[HISS] orthorhombic Ti3B3N (space group Cmcm), (001) slab, 6.0 Å thick layer: work function = 3.91 eV
[optB86b-vdW] CsCl-type ruthenium monoaluminide, cadmium incorporated on the ruthenium sublattice, 1 in every 16 substituted: density of states within about 0.4 eV of the Fermi level = 0.693 states/eV per atom
[r2SCAN meta-GGA] monoclinic Ta2Pd4Au3 (space group C2/m), (001) slab, 16.3 Å thick layer: work function = 4.85 eV
[rev-vdW-DF2] trigonal NiCuAl4 (space group P-3m1): density of states within about 0.2 eV of the Fermi level = 0.356 states/eV per atom
[HSE12] Ta3Al, (010) film, about 10 Å thick (on the ordered crystal's own axes), with In for the outermost Al: work function = 4.78 eV
[r²SCAN+D3(BJ)-ATM] monoclinic Sc4In2AlN7 (space group C2/m), neutral scandium antisite on the indium site, pure-element reservoirs, 42-atom supercell: formation energy = -4.68 eV
[DFT-LDA] tetragonal Ti4VN4 (space group I4/m), (001) slab, 8.4 Å thick layer: calculated band gap = 0.00 eV
[GGA-PBEsol] Na2Ge3P3 (space group P-1), Ca substituting for Na (12-fold site), 1 in 8: substitution energy = -0.47 eV
[DFT-LDA] cubic Pd2AgSn (space group Fm-3m), (110) slab, 6.8 Å thick layer (remark: doubtful: it includes the strain energy of another functional's geometry): surface energy = 1.30 J/m2
[r2SCAN meta-GGA] D022 TaPd3 (space group I4/mmm), rhodium incorporated on the tantalum sublattice, 1 in every 9 substituted: density of states within about 0.4 eV of the Fermi level = 0.449 states/eV per atom
[r2SCAN meta-GGA] rutile tin(IV) oxide: volume = 12.1 Å³/atom; vs expt.: volume = 11.91 Å³/atom (diffraction)
[MS-B86bl] tetragonal FePdAl2 (space group P4/mmm): density of states within about 0.4 eV of the Fermi level = 0.286 states/eV per atom
[r²SCAN+SOC] NbWTi4Si2C8 (space group Pm) (remark: doubtful: it includes the strain energy of another functional's geometry): energy of mixing from WTi2SiC4 and NbTi2SiC4 in the Pm structure = -5.463 meV/atom
[DFT-LDA] MoCoGe4 (space group Pmc21): density of states within about 0.4 eV of the Fermi level = 0.435 states/eV per atom
[GGA-PBEsol] monoclinic ordered PbSr0.5Ca0.5Te2 (space group P2/m): volume = 33.8 Å³/atom
[WC] BaCaPb (space group P4/nmm), (101) surface, 4.4 Å film: calculated smallest direct gap = 0.190 eV
[r²SCAN+D4] rhombohedral LaAu4AgGa2 (space group R-3m), (11-20) slab, 4.4 Å thick layer: surface energy = 1.01 J/m2
[GW (G0W0@r²SCAN)] tetragonal Rb2CaCl2I2 (space group I4/mmm): calculated widest gap near the Fermi level = 6.594 eV, calculated gap between filled and empty levels = 6.594 eV
[SCAN+rVV10] A15 Mo3Pt (space group Pm-3n), Si substituting for Pt, 1 in 8: density of states within about 0.4 eV of the Fermi level = 0.884 states/eV per atom
[r2SCAN meta-GGA] Ti5Mo (space group P-1), (110) surface, 10.5 Å film: mean distance to the nearest neighbour = 2.583 Å, distance between the film's outermost nuclei = 9.431 Å, shortest distance between two atoms = 2.320 Å
[GGA-PBEsol] monoclinic dithallium carbonate (space group C2/m), neutral thallium vacancy (4-fold site), pure-element reservoirs, 36-atom supercell: formation energy = 2.16 eV
[HSE06 hybrid DFT] orthorhombic Fe2CoNi3 (space group Cmmm), (100) slab, 3.5 Å thick layer: calculated band gap = 0.00 eV
[r²SCAN+D4] cubic Fr2NaTlF6 (space group Fm-3m), neutral francium vacancy, supercell of 40 atoms (remark: doubtful: the cell's symmetry or starting geometry may have kept it from a lower structure): largest spin moment on one atom = 0.041 μB
[rVV10] monoclinic stannous selenide (space group P2_1/m): formation energy = -0.46 eV/atom; vs expt.: SnSe (Pnma): formation enthalpy = -88.7 kJ/mol (298.15 K)